{"compound": "monoclinic Cr2F5", "space_group": "C2/c, #15", "method": "DFT-PBEsol", "V/N [Å^3/atom]": 12.6, "expt.": "volume 12.87 Å³/atom (diffraction)"}
{"compound": "monoclinic AlGa3N4", "space_group": "Cm, #8", "method": "GFN1-xTB (tight binding)", "V/N [Å^3/atom]": 12.8}
{"compound": "hexagonal MnNiP", "space_group": "P-62m, #189", "system": "+1.5% biaxial strain parallel to (0001)", "method": "SevenNet-l3i5 (machine-learned potential)", "V/N [Å^3/atom]": 11.5}
{"compound": "cubic GeSi7", "space_group": "P-43m, #215", "method": "PW91", "V/N [Å^3/atom]": 20.8}
{"compound": "Sr2Pd2In", "space_group": "C2/c", "method": "DFT (r2SCAN)", "V/N [Å^3/atom]": 25.8, "expt.": "volume 25.54 Å³/atom (diffraction)"}
{"compound": "rhombohedral GaAl3PAs3", "space_group": "R3m, #160", "method": "GFN1-xTB (tight binding)", "V/N [Å^3/atom]": 22.0}
{"compound": "In4TeSeS2", "space_group": "P3m1", "method": "PBE+D3(BJ)", "V/N [Å^3/atom]": 28.9}
{"compound": "rhombohedral CsRbPtCl3Br3", "space_group": "R3m, #160", "method": "DFT (r2SCAN)", "V/N [Å^3/atom]": 31.6}